Calculated properties

crystal	symmetry	case	functional	remark	result	lab value
GaBP2	P3m1, trigonal	neutral gallium vacancy (V_{Ga}) (site 2 of 2), 32-atom simulation cell	PBE0	doubtful	net spin moment of the cell 0.500 μB; largest spin moment on one atom 0.082 μB	-
B5N4As	Imm2, orthorhombic	-	BEEF-vdW	-	density of states within about 0.4 eV of the Fermi level 0.019 states/eV per atom	-
Sc2HfIr9	P4/mmm	neutral Sc vacancy, 24-atom cell	r²SCAN+D3(BJ)	-	density of states within about 0.4 eV of the Fermi level 0.809 states/eV per atom	-
SrPt2Cd4	P4_2/mnm, tetragonal	-	r²SCAN+rVV10	-	density of states within about 0.4 eV of the Fermi level 0.351 states/eV per atom	-
BaZnGa2Al	I-4m2, tetragonal	neutral aluminum on the zinc site (Al_{Zn}), 25-atom simulation cell	DFT-r2SCAN	-	mean outward shift of the defect site's first shell of neighbours 0.026 Å; largest shift of a host atom 0.027 Å	-
YTiNO2	I212121	-	DFT (LDA)	-	theoretical widest gap near the Fermi level 1.303 eV; theoretical gap between filled and empty levels 1.303 eV	-
LaYS2	R-3m, rhombohedral	(11-20)-oriented surface, 3.9 Å thick	MS-PBEl	-	work function 2.2 eV	-
Fe5Ga	C2/m, monoclinic	-	DFT-r2SCAN	-	net magnetic moment 2.1 μB per atom	-
Ru2NiCu	P4/mmm, tetragonal	(1 1 0)-oriented surface, 3.6 Å thick	DFT-PBEsol	-	work function 4.9 eV	-
BeCdZnTe3	P3m1, trigonal	(11-20)-oriented surface, 6.4 Å thick	DFT-HSE06	-	theoretical band gap 2.3 eV	-
Cd3O2Cl2	P21/c	-	DFT-PBEsol	-	volume 18 Å³ per atom	-
Ga2SiTe	I-42d, tetragonal	phosphorus-on-silicon substitution (P_{Si}), sublattice concentration 1/8	DFT-PBEsol	-	substitution energy -0.1 eV	-
USbAsO6	Cm, monoclinic	sheet, 1L nanosheet	rVV10	-	cleavage energy 0.6 J/m²	-
ReOCl4	I4	neutral O vacancy, 30-atom cell	DFT-HSE06	-	theoretical widest gap near the Fermi level 0.657 eV; theoretical gap between filled and empty levels 0.657 eV; net spin moment of the cell 5 μB; largest spin moment on one atom 1.132 μB	-
WSi2O6	C2/c, monoclinic	(0 0 1)-oriented surface, 4.8 Å thick	r²SCAN+rVV10	-	electron affinity 5.3 eV	-
PbAt2	R-3m, rhombohedral	-	LAK	-	hole mass (harmonic mean over directions) 0.554 m_e	-
Sc3IrGa2Al3	P-62m, hexagonal	(10-10)-oriented surface, 5.7 Å thick	DFT-HSE06	-	work function 3.4 eV	-
ZrHgS2	R-3m, rhombohedral	-	DFT-r2SCAN	-	theoretical smallest direct gap 0.483 eV	-
cubic SrTiO3	-	silicon-on-titanium substitution (Si_{Ti}), sublattice concentration 1/8	DFT-PBEsol	-	substitution energy 1.6 eV	-
WMoGe2	-	(11-20) film, thickness ≈ 10 Å, Si substituted for the outermost Ge	DFT-r2SCAN	-	theoretical band gap 0.0 eV	-
AsNbO4	P-1	sheet, 1 layer	r²SCAN+D3(BJ)-ATM	-	hole mass (harmonic mean over directions) 1.934 m_e	-
YRhZnCd3	R3m, rhombohedral	-	DFT-PBEsol	-	highest zone-centre vibration of the computed cell 280.1 cm⁻¹; energy of mixing from YRhZn4 and YRhCd4 in the F-43m structure 27.57 meV/atom	-
IrIn8O8	I4/mmm, tetragonal	neutral oxygen vacancy (V_{O}), supercell size: 34 atoms, reference: pure elements	r²SCAN+D3(BJ)-ATM	doubtful: it includes the strain energy of another functional's geometry	formation energy 2.6 eV	-
Mg4Zn3NiO8	P3m1, trigonal	-	AM05+U	-	net magnetic moment 0.1 μB per atom	-
Ba2Si	Pnma, orthorhombic	-	DFT-r2SCAN	-	lattice constant a 8.465 Å; lattice constant b 5.412 Å; lattice constant c 10.12 Å; density 4.338 g/cm³; mean distance to the nearest neighbour 3.336 Å; shortest distance between two atoms 3.323 Å	a = 8.43, b = 5.4, c = 9.88 Å (diffraction, on the paper's own axes)
WTi8CrC10	C2/m	neutral W-on-Ti antisite (site 2 of 4), 40-atom cell	DFT-PBEsol	doubtful	density of states within about 0.4 eV of the Fermi level 0.298 states/eV per atom; net spin moment of the cell 0.090 μB; largest spin moment on one atom 1.222 μB	-
MgSnO2	Pmm2, orthorhombic	-	rVV10	-	formation energy -1.9 eV per atom	-
V4W3Mn	P4/mmm, tetragonal	-	DFT-PBEsol	-	elastic constant C33 441.6 GPa; elastic constant C44 72.85 GPa; Poisson's ratio (Hill average) 0.343; longitudinal speed of sound in a polycrystal 5.561 km/s; transverse speed of sound in a polycrystal 2.718 km/s; elastic Debye temperature 381.3 K	-
RbLiBr2	Immm	(100) surface, 10.7 Å film	r²SCAN+D3(BJ)	-	surface energy 0.3 J/m²	-
Ba4As2O	I4mm, tetragonal	(1 0 0)-oriented surface, 5.1 Å thick	DFT-HSE06	-	theoretical band gap 1.1 eV	-
rocksalt ZrN	Fm-3m, cubic	(0 0 1)-oriented surface, 15.9 Å thick	DFT-PBEsol	-	work function 2.4 eV	ZrN (Fm-3m): work function 3.9 eV
ZrSn2S5Se	Cm, monoclinic	sheet, number of layers: 2	rVV10	-	hole mass (harmonic mean over directions) 0.293 m_e	-